DFT results

SrNi₂Ga₂ [I4/mmm, #139] by r2SCAN meta-GGA -> volume 18.2 Å³/atom
InAl₂PSb₂ [Cm, #8] by OFR2 (remark: doubtful) -> conduction-band effective mass 0.12 m_e
NaSbV₄O₁₂ [P1̄, #2], +2% biaxial strain in the (001) plane by DFT (PBEsol) -> longest Sb bond length in the first coordination shell 2.297 Å, lattice strain perpendicular to the (001) planes -0.719 %
VPt4Si5 [P3m1], +2.4% biaxial strain in the (0001) plane, other dimensions held by PET-OMat-S (machine-learned potential) -> E(ε) − E(0) 17.78 meV per atom, average in-plane stress (tensile positive) 6.508 GPa
ordered LiGa₁.₅Al₀.₅In [Immm, #71], on the lattice of Zn2Ga3AlIn2 by DFT (PBEsol) -> calculated VBM–CBM gap 0.00 eV
FeB-type zirconium monogermanide, -0.75% biaxial strain in the (001) plane by r2SCAN meta-GGA -> DOS within ~0.2 eV of E_F 0.217 states/eV per atom, E(ε) − E(0) 1.847 meV per atom, average in-plane stress (tensile positive) -2.087 GPa
TiGeO₄ [I4₁/amd, #141] by DFT (PBEsol) -> G_VRH 78.25 GPa, E_VRH 209.8 GPa, elastic stiffness constant C11 336.9 GPa, elastic stiffness constant C12 133.0 GPa, elastic stiffness constant C13 165.4 GPa
B8 beryllium selenide by WC -> volume 14.5 Å³/atom
TeSe [P1, #1] by RPA@r2SCAN (remark: doubtful: it includes the strain energy of another functional's geometry) -> E_f 0.02 eV per atom
Al₇P₂BiSb₄ [R3m, #160] by r2SCAN meta-GGA -> density 4.142 g/cm3, average nearest-neighbor distance 2.549 Å, a 4.243 Å, c 73.03 Å, mean distance d_avg of the 4 nearest atoms from the Bi site 2.681 Å
RbIrSbO₆ [P312, #149] by OFR2 -> DOS within ~0.2 eV of E_F 0.403 states/eV per atom, degree of spin polarisation around E_F 55.42 %, largest on-site spin moment 1.271 μ_B
germanium selenide [P6₃mc, #186] by DFT-LDA -> calculated VBM–CBM gap 0.37 eV [measured: GeSe (Pnma): band gap 1.0 eV (single crystal, optical absorption)]
Ba₃Pb₄ [Immm, #71] by DFT (PBEsol) -> volume 39.3 Å³/atom
TaMnSe₅ [P2₁/m, #11], +1.5% uniaxial strain along [010] by rVV10 (remark: not the ground state) -> DOS within ~0.4 eV of E_F 0.402 states/eV per atom, degree of spin polarisation around E_F 24.24 %, largest on-site spin moment 3.460 μ_B, E(ε) − E(0) 1.671 meV per atom, uniaxial stress σ (positive in tension) 1.570 GPa
3R-silver gallium oxide, +1.6% uniaxial strain along [0001] by DSH -> calculated VBM–CBM gap 2.36 eV [measured: unstrained AgGaO2 (α, delafossite, R-3m): band gap 2.38 eV]
Mo₂Ru [P3̄m1, #164] by r2SCAN meta-GGA -> E_f 0.19 eV per atom
Rh₂GeAs [Pmc2₁, #26] by r2SCAN meta-GGA -> E_f -0.60 eV per atom
PtAg3 [Pm-3m] by DFT (PBEsol) -> DOS within ~0.2 eV of E_F 0.298 states/eV per atom, mean Fermi speed 8.176 10⁵ m/s, G_VRH 43.29 GPa, E_VRH 118.7 GPa, energy difference ΔE with respect to the I4/mmm phase -5.13 meV per atom, ν (Hill average) 0.371
WPtCu [I4mm, #107] by PET-OMat-S (machine-learned potential) (remark: without LO-TO splitting) -> highest optical phonon frequency at Γ 210 cm⁻¹
ZrSnPtS₆ [P3m1, #156], +1% biaxial strain in the (0001) plane by DFT-LDA -> conduction-band effective mass 0.55 m_e
C₁₀H₁₄MgN₄O₈ [P1̄, #2], -0.75% biaxial strain in the (001) plane by HSE06+D3 -> volume 9.2 Å³/atom [measured: unstrained C10H14MgN4O8 (P-1): volume 9.69 Å³/atom (293 K, diffraction)]
LiGaMn₂O₆ [R3, #146], spins alternating (0001) planes by r2SCAN meta-GGA -> volume 9.1 Å³/atom
Au₂Ag₂In [C2/c, #15] by r2SCAN meta-GGA -> E_f -0.13 eV per atom
MgBi [P6₃/mmc, #194] by r2SCAN meta-GGA -> density 6.938 g/cm3, average nearest-neighbor distance 3.056 Å, a 4.564 Å, c 6.189 Å, mean distance d_avg of the 8 nearest atoms from the Mg site 3.066 Å
TlSbF6 [R-3] by HSE06 hybrid DFT -> calculated VBM–CBM gap 5.98 eV
V₂Mn₃Al [P4/mmm, #123] by r2SCAN meta-GGA (remark: doubtful) -> E_f -0.30 eV per atom
Mg2Cd5Se2Te5 [R3m] by B1WC -> calculated lowest direct band-gap energy E_dir 1.323 eV
MnRu₂Al₃ [P4/mmm, #123] by DFT (PBEsol) -> volume 13.1 Å³/atom
CoNi₅Cu₁₀ [Cmmm, #65] by vdW-DF -> calculated VBM–CBM gap 0.00 eV
HfMo₂Si₂C₅ [P3m1, #156] by DFT (PBEsol) -> DOS within ~0.2 eV of E_F 0.224 states/eV per atom
CsBe4Sb3 [P4/mmm] by r2SCAN+D4 -> volume 23.2 Å³/atom
ordered BeZn₀.₅Cd₂.₅S₄ [C2, #5] by MACE-MPA-0 (machine-learned potential) (remark: without LO-TO splitting) -> highest optical phonon frequency at Γ 474 cm⁻¹